{"formula": "HfZr5P6", "sg": "C2/m", "case": "W dopant on a Zr site (site 3 of 3), 1 of 15 replaced", "xc": "r2SCAN", "lattice parameter a [Å]": 6.445, "lattice constant b [Å]": 11.18, "lattice parameter c [Å]": 6.445, "doped-site bond distance d_avg, averaged over the 6 nearest neighbours [Å]": 2.568, "relative change in volume per atom [%]": -0.918}
{"formula": "Ba2WO5", "sg": "Pnma", "xc": "PBEsol", "lattice parameter a [Å]": 7.362, "lattice constant b [Å]": 5.691, "lattice parameter c [Å]": 11.44, "expt.": "a = 7.383, b = 5.714, c = 11.47 Å (single crystal, single-crystal X-ray diffraction, on the paper's own axes)"}
{"formula": "Mn3N2", "sg": "I4/mmm", "xc": "PBEsol", "remark": "not the ground state", "lattice parameter a [Å]": 2.794, "lattice parameter c [Å]": 11.86, "expt.": "a = 2.974, c = 12.126 Å (tetragonal)"}
{"formula": "RhGaO4", "sg": "I41md", "xc": "r2SCAN", "lattice parameter a [Å]": 6.340, "lattice parameter c [Å]": 6.074, "density ρ [g/cm^3]": 6.438, "mean nearest-neighbour (NN) spacing [Å]": 1.924, "minimum distance between any two atoms [Å]": 1.923}
{"formula": "Nb9Mo7", "sg": "Pm-3m", "case": "vanadium dopant on a Nb site (next to 7 Mo and 1 Nb), 1 of 18 replaced", "xc": "r2SCAN", "lattice parameter a [Å]": 6.437, "doped-site bond distance d_avg, averaged over the 8 nearest neighbours [Å]": 2.756, "relative change in volume per atom [%]": -0.829}
{"formula": "CsC2N5", "sg": "C2/c", "case": "Ge dopant on a C site (3-fold site), x_Ge = 12.5%", "xc": "r2SCAN", "lattice parameter a [Å]": 8.422, "lattice constant b [Å]": 11.48, "lattice parameter c [Å]": 6.944, "doped-site bond distance d_avg, averaged over the 3 nearest neighbours [Å]": 1.823, "relative change in volume per atom [%]": 3.836}
{"formula": "CeH2P2O6", "case": "La dopant on a Ce site in a sheet, 1 of 4 replaced", "xc": "PBEsol", "lattice parameter a [Å]": 5.773, "z_max − z_min of the atomic positions [Å]": 6.295, "doped-site bond distance d_avg, averaged over the 6 nearest neighbours [Å]": 2.375, "per-atom area change ΔA/A_0 [%]": 1.691}
{"formula": "VZn7", "sg": "Fm-3m", "case": "Hg dopant on a Zn site (next to 12 Zn), 1 of 28 replaced", "xc": "r2SCAN", "remark": "doubtful", "lattice parameter a [Å]": 7.747, "doped-site bond distance d_avg, averaged over the 12 nearest neighbours [Å]": 2.802, "relative change in volume per atom [%]": 4.282}
{"formula": "Sc2C (discandium carbide)", "sg": "P-3m1", "case": "Li dopant on a Sc site, 1 of 18 replaced", "xc": "r2SCAN", "lattice parameter a [Å]": 3.319, "lattice parameter c [Å]": 5.665, "doped-site bond distance d_avg, averaged over the 3 nearest neighbours [Å]": 2.293, "relative change in volume per atom [%]": -0.161}
{"formula": "Ta4SiSe8", "sg": "F-43m", "case": "Bi dopant on a Si site, 1 of 4 replaced", "xc": "r2SCAN", "lattice parameter a [Å]": 10.48, "doped-site bond distance d_avg, averaged over the 4 nearest neighbours [Å]": 2.778, "relative change in volume per atom [%]": 2.267}
{"formula": "Hf2Pt2S3Se5", "case": "Te substituting for S (site 1 of 3) in a sheet, 1 in 9", "xc": "r2SCAN", "lattice parameter a [Å]": 7.394, "lattice constant b [Å]": 12.30, "z_max − z_min of the atomic positions [Å]": 3.225, "doped-site bond distance d_avg, averaged over the 3 nearest neighbours [Å]": 2.766, "per-atom area change ΔA/A_0 [%]": 1.057}
{"formula": "enargite-type copper thiophosphate", "case": "B dopant on a P site, 1 of 4 replaced", "xc": "r2SCAN", "lattice parameter a [Å]": 7.148, "lattice constant b [Å]": 6.237, "lattice parameter c [Å]": 6.022, "doped-site bond distance d_avg, averaged over the 4 nearest neighbours [Å]": 1.942, "relative change in volume per atom [%]": -2.119}
{"formula": "LiCo6Ge6", "sg": "P6/mmm", "xc": "PBEsol", "lattice parameter a [Å]": 4.971, "lattice parameter c [Å]": 7.582, "density ρ [g/cm^3]": 8.149, "mean nearest-neighbour (NN) spacing [Å]": 2.407, "minimum distance between any two atoms [Å]": 2.376, "expt.": "a = 5.048, c = 7.729 Å (single crystal, X-ray diffraction), density 7.67 g/cm³"}
{"formula": "ordered GaTe0.375Se0.375S0.25", "sg": "Cm", "case": "Sn dopant on a Ga site (site 4 of 8), 1 of 16 replaced", "xc": "r²SCAN+D3(BJ)", "lattice parameter a [Å]": 33.58, "lattice constant b [Å]": 3.897, "lattice parameter c [Å]": 6.633, "doped-site bond distance d_avg, averaged over the 4 nearest neighbours [Å]": 2.655, "relative change in volume per atom [%]": 1.657}
{"formula": "chalcostibite CuSbS2", "sg": "Pnma", "case": "C substituting for S (3-fold site), 1 in 16", "xc": "r2SCAN", "lattice parameter a [Å]": 6.061, "lattice constant b [Å]": 3.755, "lattice parameter c [Å]": 14.50, "doped-site bond distance d_avg, averaged over the 3 nearest neighbours [Å]": 2.026, "relative change in volume per atom [%]": -1.831}
{"formula": "Au6Cu5In", "case": "slab model of the (001) surface, t_film ≈ 13 Å, surface ∥ parent {110}_cubic", "xc": "PBEsol", "lattice parameter a [Å]": 4.473, "lattice constant b [Å]": 6.067, "mean nearest-neighbour (NN) spacing [Å]": 2.648, "z_max − z_min of the atomic positions [Å]": 11.18}
{"formula": "NbIr", "sg": "Pmma", "case": "Fe dopant on a Nb site (site 2 of 2), 1 of 12 replaced", "xc": "r2SCAN", "lattice parameter a [Å]": 13.66, "lattice constant b [Å]": 2.849, "lattice parameter c [Å]": 4.828, "doped-site bond distance d_avg, averaged over the 12 nearest neighbours [Å]": 2.778, "relative change in volume per atom [%]": -1.323}
{"formula": "rhombohedral bismuth ferrite", "case": "Mn dopant on a Bi site, 1 of 6 replaced", "xc": "r2SCAN", "lattice parameter a [Å]": 5.493, "lattice parameter c [Å]": 13.82, "doped-site bond distance d_avg, averaged over the 6 nearest neighbours [Å]": 2.110, "relative change in volume per atom [%]": -3.313}
{"formula": "InAl2BP4", "sg": "C2", "case": "Si dopant on a B site, 1 of 6 replaced", "xc": "r2SCAN", "lattice parameter a [Å]": 7.666, "lattice constant b [Å]": 10.76, "lattice parameter c [Å]": 3.830, "doped-site bond distance d_avg, averaged over the 4 nearest neighbours [Å]": 2.380, "relative change in volume per atom [%]": 1.510}
{"formula": "Ga3Al2NP4", "sg": "Cm", "case": "Ge substituting for P (site 1 of 4), 1 in 12", "xc": "r2SCAN", "lattice parameter a [Å]": 12.41, "lattice constant b [Å]": 3.710, "lattice parameter c [Å]": 9.198, "doped-site bond distance d_avg, averaged over the 4 nearest neighbours [Å]": 2.423, "relative change in volume per atom [%]": 0.958}
{"formula": "ScTiMn4", "sg": "F-43m", "case": "Zr dopant on a Sc site, 1 of 4 replaced", "xc": "r2SCAN", "remark": "doubtful", "lattice parameter a [Å]": 6.892, "doped-site bond distance d_avg, averaged over the 16 nearest neighbours [Å]": 2.901, "relative change in volume per atom [%]": 0.677}
{"formula": "ordered Si0.5Ge0.5", "sg": "P3m1", "case": "Sb dopant on a Ge site (site 1 of 3), 1 of 12 replaced", "xc": "r2SCAN", "lattice parameter a [Å]": 3.958, "lattice parameter c [Å]": 9.622, "doped-site bond distance d_avg, averaged over the 4 nearest neighbours [Å]": 2.600, "relative change in volume per atom [%]": 1.984}
{"formula": "In4NP3", "sg": "R3m", "xc": "r2SCAN", "lattice parameter a [Å]": 4.021, "lattice parameter c [Å]": 79.14}
{"formula": "CePdSb", "sg": "P63/mmc", "xc": "PBEsol", "lattice parameter a [Å]": 4.555, "lattice parameter c [Å]": 7.778, "density ρ [g/cm^3]": 8.752, "mean nearest-neighbour (NN) spacing [Å]": 2.843, "minimum distance between any two atoms [Å]": 2.630}